Simulation summary

MACE-MPA-0 (machine-learned potential) gives α-PbO2-type germanium dioxide (Pbcn) an E_f of -1.75 eV atom⁻¹. In experiments on GeO2 (hexagonal, P3121), the formation enthalpy is -551 kJ/mol, or -1.904 eV/atom (298 K). PBE gives an atomically thin sheet of SnSeTe (using the ZrSeTe cell parameters) (remark: doubtful) a workfunction of 5.14 eV. PBE gives HT-clinoenstatite magnesium metasilicate a unit-cell parameter a of 9.512 Å, a b lattice parameter of 8.940 Å, a unit-cell parameter c of 5.057 Å, a crystallographic density Dx of 3.183 g/cm^3, a mean nearest-neighbour distance of 1.714 Å and an angle β between the conventional lattice vectors a and c of 103.0 °. Experimentally, MgSiO3 (phase not stated) has a density of 3.19 g/cm³ (monoclinic). MACE-MPA-0 (machine-learned potential) predicts that cubic lead titanate (Pm3̄m) (starting symmetry: Pmmm) has a Debye temperature ΘD from the average sound velocity of 476.2 K. Experiment gives PbTiO3 (P4mm) a Debye temperature of 337 K (polycrystal, calorimetric, specific heat). PBE predicts that monoclinic Si₅GeP₈ (Pm) has a mean bond length between the P site and its 3 nearest neighbours of 2.281 Å. r2SCAN predicts that Al3NP2 (P3m1) (+3% biaxial strain in the (0001) plane, other dimensions held) has a wavenumber of the lowest-lying optical phonon at the Brillouin zone centre (negative if imaginary) of 106.2 cm^-1. HSE06 predicts that orthorhombic BaScO₂I (Cmcm) has a calculated electronic band gap of 4.16 eV. PBE gives skutterudite iron triantimonide (using the RhSb₃ cell parameters) a total magnetic moment per atom of 0.25 μB/atom.